Computed values

Formula  Symmetry  Case  Functional  Remark  Result  experiment
Hg1 O4 S1  F-43m, no. 216  -  PBE+D3(BJ)  -  heat of formation -0.72 eV atom⁻¹  Hg1 O4 S1 (Pmn21): formation enthalpy = -707.4 kJ/mol (powder, standard thermochemical table)
hafnium molybdenum sulfide HfMoS5  I4mm, no. 107  at 3 GPa  PBE  -  volume change -6.108 %  -
tungsten rhenium sulfide WReS4  P-6m2, no. 187  -  rev-vdW-DF2  -  net spin moment 0.08 μB per atom  -
Heusler Ni2MgIn  Fm-3m, no. 225  -  PBEsol  -  density of electronic states g(E) within roughly 0.2 eV on either side of the Fermi level 0.619 states/eV per atom; average vF 5.614 10⁵ m/s  -
alpha-Si3N4  -  uniaxial [1-100] strain of -3%  PBEsol  -  a 7.616 angstrom; unit-cell edge length c 5.669 angstrom; theoretical density 3.210 g/cm³; average distance from each atom to its closest neighbor 1.723 angstrom; shortest Si–neighbor distance in the first coordination shell 1.715 angstrom; maximum distance from Si to its first-shell neighbors 1.751 angstrom  unstrained Si3N4 (α, P31c): a = 7.759, c = 5.613 Å, density = 3.2 g/cm³ (ceramic, hot pressed)
lead cadmium tin telluride Pb3CdSn2Te6  Amm2, no. 38  -  PBE  -  heat of formation -0.34 eV atom⁻¹  -
hafnium cadmium phosphide Hf2CdP2  P4mm, no. 99  at 10 GPa  PBEsol  -  cell volume per atom 20.8 Å^3/atom  -
tetragonal BaO2  I4/mmm, no. 139  +0.8% (100) biaxial strain  PBEsol  -  lowest optical phonon frequency at Γ (imaginary shown as negative) 156.3 cm^-1; average high-frequency dielectric constant 3.651; n∞ (orientational average) 1.911  unstrained BaO2 (I4/mmm): refractive index = 1.775 (at 589 nm, middle principal value)
Ba4 Se3 Te1  Pm-3m, no. 221  -  PBE  -  c44 14.28 GPa; VRH Poisson's ratio 0.254; longitudinal acoustic velocity (polycrystalline average) 3.509 km s⁻¹; transverse sound velocity vt of the polycrystalline aggregate 2.015 km s⁻¹; θD from elastic constants 196.8 K  -
Al1 As1 N1 Sb1  P3m1, no. 156  -  r2SCAN+SOC  doubtful  density of electronic states g(E) within roughly 0.2 eV on either side of the Fermi level 0.060 states/eV per atom  -
potassium bismuth zirconium oxide KBiZr2O6  C2/m, no. 12  -0.75% (010) biaxial strain  r2SCAN  -  calculated minimum direct band gap 3.629 eV  -
calcium magnesium iron hydride CaMgFeH6  F-43m, no. 216  -  SevenNet-0 (machine-learned potential)  -  lowest optical phonon frequency at Γ (imaginary shown as negative) -344.9 cm^-1  -
Ta2AsP  Imm2  -2% biaxial strain in the (001) plane  r2SCAN  -  maximum distance from As to its first-shell neighbors 2.605 angstrom; (001) out-of-plane strain 2.005 %  -
strontium mercury oxide SrHgO2  Pnma, no. 62  -  MACE-MPA-0 (machine-learned potential)  -  cell volume per atom 16.5 Å^3/atom  SrHgO2 (P3221): volume = 20.14 Å³/atom (diffraction)
FePt2Ni intermetallic  Pmmm, no. 47  uniaxial [001] strain of +1.2%  PBEsol  -  density of electronic states g(E) within roughly 0.2 eV on either side of the Fermi level 1.085 states/eV per atom; average vF 3.104 10⁵ m/s; spin polarization ratio near the Fermi energy -28.57 %; largest local spin magnetic moment μ_spin 2.949 μB; energy relative to the unstrained structure 1.623 meV atom⁻¹; tension-positive uniaxial stress 3.281 GPa  -
Li4CuCoO4  P2/m  -  PBEsol  -  net spin moment 0.11 μB per atom  -
PdAu4Cu3Sn4 intermetallic  C2/m, no. 12  uniaxial [001] strain of -3.6%  PBE  -  calculated band gap Eg 0.00 eV  -
sodium tantalum niobium oxide Na2TaNbO6  C2, no. 5  -  PBE  doubtful  electron effective mass 2.48 mₑ  -
delta′-Ti2N  -  +2% (001) biaxial strain  PET-OMAD-S (machine-learned potential)  -  cell volume per atom 12.6 Å^3/atom  unstrained Ti2N (I41/amd): volume = 12.58 Å³/atom (diffraction)
Pb2SnTiO6  Fm-3m  -  PBEsol  -  cell volume per atom 12.8 Å^3/atom  -
Ru3RhCo2Al6  Cmmm  +1.6% biaxial strain in the (001) plane, other dimensions held  PET-OMat-S (machine-learned potential)  -  energy relative to the unstrained structure 8.685 meV atom⁻¹; average in-plane stress (σxx + σyy)/2 (tensile > 0) 6.477 GPa  -
B20 CoSi  P2_13, no. 198  -1% (001) biaxial strain  PBE  -  lowest optical phonon frequency at Γ (imaginary shown as negative) 193.6 cm^-1  -
BaZrNi8Sn2 intermetallic  Cmmm, no. 65  uniaxial [100] strain of -2.25%  PBE  -  cell volume per atom 15.7 Å^3/atom  -
CsCl-type LiAg  Pm-3m, no. 221  -  r2SCAN  -  B0 44 GPa  -